Experimentally, ZnK4P2 (R-3m) has a volume of 34.53 Å³/atom (diffraction). Calculations on ZnK4P2 (R-3m, rhombohedral) with r2SCAN+rVV10 yield a V/N of 33.5 Å^3/atom.
Calculations on AlBeB (F-43m, cubic) with DFT (r2SCAN) yield a theoretical band-gap energy of 0.00 eV.
With r2SCAN+rVV10, we obtain for Tl2CdSnSe4 (I-42m) a V/N of 27.9 Å^3/atom.
Experimentally, Sc2O3 (Ia-3) has a thermal conductivity of 16.5 W/(m K) (single crystal). With Boltzmann equation in r2SCAN, we obtain for Sc2O3 (R-3c, rhombohedral) a Tr(κL)/3 (r2SCAN, T = 300 K) of 15.5 W/m·K, a κL,max/κL,min at 300 K (r2SCAN, BTE) of 1.00, a lowest directional κL at 300 K (r2SCAN, phonon BTE) of 15.51 W/m·K and an average phonon broadening relative to mode frequency at 300 K from the BTE with the r2SCAN functional of 1.4 %.
Calculations on a Pt2TmSi2(103) slab (I4/mmm, tetragonal) with DFT (r2SCAN) yield a work function φ of 4.27 eV.
Calculations on CLYC (YLiCs2Cl6) with r2SCAN+rVV10 yield an elastic shear modulus of 15 GPa and a Young modulus of 37 GPa.
Experiment gives BeTe (F-43m) an electronic permittivity of 7 (zinc blende, 298 K, infrared reflection). Calculations on BeTe (F-43m) with DFT (r2SCAN) yield an electronic dielectric constant of 6.88, a wavenumber of the lowest optical phonon at the Γ point of 455 1/cm, a maximum zone-center phonon frequency with LO-TO splitting of 496 1/cm and a reciprocal effective permittivity for polarons (1/ε∞ − 1/ε0) of 0.0231.
Calculations on Pt2SmSi2 (P4/nmm, tetragonal) with DFT (r2SCAN) (remark: 4f moments left out) yield a magnetic moment per atom of 0.00 μ_B/atom.
With DFT (r2SCAN), we obtain for TaBeB (P-6m2) a V/N of 9.9 Å^3/atom.
With Boltzmann equation in PBEsol, we obtain for YCuSe2 (P3m1) a PBEsol-BTE ⟨κ_lat⟩ at 300 K of 4.38 W/m·K.
With r2SCAN+rVV10, we obtain for monoclinic NaSbS2 a conduction-band density of states effective mass of 1.49 m₀, an effective electron mass mn* in the direction of lowest mass of 0.21 m₀, a heaviest principal electron mass of 4.06 m₀, an energy of the next band above the CBM at the same k-point, relative to the CBM of 0.14 eV, a hole density-of-states effective mass of 0.38 m₀ and a hole effective mass in the lightest direction of 0.23 m₀.
With DFT (r2SCAN), we obtain for K2SnF6 (P-3m1) (remark: without LO-TO splitting) a highest Γ-point phonon frequency of 573 1/cm.
Experiment gives FeAs2 (Pnnm) a band gap of 0.22 eV. With DFT (r2SCAN), we obtain for FeAs2 (Pnnm) a theoretical band-gap energy of 0.51 eV.
Calculations on PdZr2H2 (I4/mmm, tetragonal) with PBEsol with the coupling to phonons yield a linear specific heat coefficient of 10.21 mJ/(mol K²).
Calculations on InKO2 (R-3m, rhombohedral) with hybrid DFT (HSE06) yield a magnetic moment per atom of 0.00 μ_B/atom.
Calculations on powellite (MoCaO4) with DFT (r2SCAN) yield a highest hole effective mass in any crystal direction of 16.63 m₀, a VB1–VB2 splitting at the VBM of 0.00 eV, a minimum interband spacing to the next-higher band over near-edge electron states of 0.22 eV and a minimum splitting between the top two valence bands near the VBM of 0.00 eV.
Calculations on SnZr2C MAX phase (P63/mmc, hexagonal) with DFT (r2SCAN) yield a V/N of 18.1 Å^3/atom.
With DFT (r2SCAN), we obtain for the (112) surface of Pt5InSi (P4/mmm) a work function φ of 5.14 eV.
Calculations on LuNaO2 (R-3m, rhombohedral) with DFT (r2SCAN) yield a V/N of 13.1 Å^3/atom.
Experimentally, GaCs3F6 (Fm-3m) has a volume of 21.08 Å³/atom (diffraction). Calculations on GaCs3F6 (Fm-3m, cubic) with DFT (r2SCAN) yield a V/N of 20.7 Å^3/atom.
With derived from HSE06 and from r2SCAN's bands fitted to HSE06's (with spin-orbit coupling), we obtain for ordered Mg0.75Cd0.25S (P-43m, cubic) a theoretical Eg (with SOC) of 3.74 eV.
Calculations on double perovskite ScBa2SbO6 with DFT (r2SCAN) yield an electronic dielectric constant of 4.20, a wavenumber of the lowest optical phonon at the Γ point of 120 1/cm and a maximum zone-center phonon frequency with LO-TO splitting of 748 1/cm.
Calculations on Hg2CeCa (Fm-3m, cubic) with DFT (r2SCAN) yield a maximum magnetic moment on an individual atom of 1.04 Bohr magnetons and a magnitude of the spin polarization at the Fermi level of 0.0 %.
Calculations on KSbS2 (C2/c, monoclinic) with r2SCAN+rVV10 yield a ΔEf of -0.87 eV atom⁻¹.